As measured, unstrained VRu (Pm-3m) has a volume of 13.37 Å³/atom (diffraction). Within DFT-PBEsol, CsCl-type VRu (biaxially strained by -1.5% in the (110) plane) is found to have a V/N of 12.9 Å3/atom.
La2CoSn (R3m) was studied in DFT-r2SCAN, where its V/N equals 25.5 Å3/atom.
Within SevenNet-0 (machine-learned potential), the Pd-In compound Pd3In (Pm-3m, #221) (under uniaxial strain of -1.6% in the [110] direction) is found to have a V/N of 16.5 Å3/atom.
the Fe-Pd-Pt compound FePdPt2 (P4/mmm, #123) (under uniaxial strain of -1.5% in the [110] direction) was studied in DFT-r2SCAN, where its V/N equals 14.5 Å3/atom.
Within DFT-r2SCAN, the mercury zinc sulfide HgZn4S5 (I-4, #82) (biaxially strained by -0.8% in the (001) plane) is found to have a V/N of 20.5 Å3/atom.
Ga3PSb2 (P3m1, #156) (0.5 GPa) was studied in DFT-PBEsol, where its V/N equals 25.4 Å3/atom.
Within DFT-r2SCAN, the Ca-Ag-Zn compound CaAgZn2 (R3m, #160) is found to have a V/N of 21.2 Å3/atom.
the yttrium tungsten nitride YWN3 (R3c, #161) (under uniaxial strain of -3% in the [11-20] direction) was studied in DFT-PBEsol, where its V/N equals 11.9 Å3/atom.
the Ti-Ta-Ru-Al compound Ti4TaRu3Al2 (P4mm, #99) was studied in DFT-r2SCAN, where its V/N equals 15.3 Å3/atom.
α-Mg2C3 was studied in DFT-r2SCAN, where its V/N equals 12.5 Å3/atom.
AlGa2PO7 (Cm) was studied in r2SCAN+D4, where its V/N equals 10.6 Å3/atom.
Within r2SCAN+D3(BJ), the barium magnesium calcium selenide Ba2MgCaSe4 (P2/m, #10) is found to have a V/N of 29.1 Å3/atom.
the Mg-Hf-Ag compound MgHfAg4 (Cmmm, #65) (3 GPa) was studied in DFT-HSE06, where its V/N equals 17.7 Å3/atom.
Within mBEEF, the Mn-Co-Ga compound Mn2CoGa (F-43m, #216) (biaxially strained by +2.4% in the (001) plane) is found to have a V/N of 12.8 Å3/atom.
Within MACE-MPA-0 (machine-learned potential), wolframite-type NiMoO4 (biaxially strained by -1% in the (010) plane) (remark: not the ground state) is found to have a V/N of 11.0 Å3/atom.
As measured, unstrained LaTaO4 (Cmc21) has a volume of 13.70 Å³/atom (diffraction). orthorhombic LaTaO4 (biaxially strained by -1.5% in the (100) plane) was studied in DFT-HSE06, where its V/N equals 13.4 Å3/atom.